[DFT (PBEsol)] ZnRuMg (No. 38): volume per atom = 14.5 A^3/atom
[DFT (r2SCAN)] Sc2C (No. 227): volume per atom = 17.8 A^3/atom
[PET-OMat-S (machine-learned potential)] SiGeS4 (Pc), 2 + 2 superlattice: volume per atom = 24.4 A^3/atom
[optB88-vdW+U] CeSnO4 (P4/nmm), 2 + 2 superlattice: volume per atom = 12.7 A^3/atom
[DFT (PBEsol)] CrTiLiNaSe4 (No. 10), 1 + 1 superlattice: volume per atom = 19.4 A^3/atom
[DFT (r2SCAN)] CdBa2 (No. 139): volume per atom = 47.3 A^3/atom; vs experimental value: volume 46.23 Å³/atom (diffraction)
[DFT (r2SCAN)] K6OS2 (P-3m1): volume per atom = 26.6 A^3/atom
[HISS] In2Co (No. 140) (remark: doubtful): volume per atom = 18.7 A^3/atom; vs experimental value: In2Co (Fddd): volume 18.46 Å³/atom (diffraction)
[SevenNet-l3i5 (machine-learned potential)] Hf2ScP (No. 63): volume per atom = 19.7 A^3/atom
[DFT (PBEsol)] ordered WSi0.5Ge1.5 (No. 38): volume per atom = 14.5 A^3/atom
[DFT (PBEsol)] ordered Hg0.5Cd0.5Se (No. 122): volume per atom = 28.6 A^3/atom
[r2SCAN+rVV10] NiMnSe2 (No. 115): volume per atom = 18.3 A^3/atom
[DFT (PBEsol)] Au2KP (No. 122): volume per atom = 29.9 A^3/atom
[r2SCAN+D3(BJ)] ordered Al0.5Ga0.5Te (No. 123), 1 + 1 superlattice: volume per atom = 24.4 A^3/atom
[SevenNet-l3i5 (machine-learned potential)] K4Sn2Ge2As2SbP (Pm), 2 + 2 superlattice: volume per atom = 31.4 A^3/atom
[BLYP+U] ordered Mg0.5Zn0.5S (No. 156), 2 + 2 superlattice: volume per atom = 22.6 A^3/atom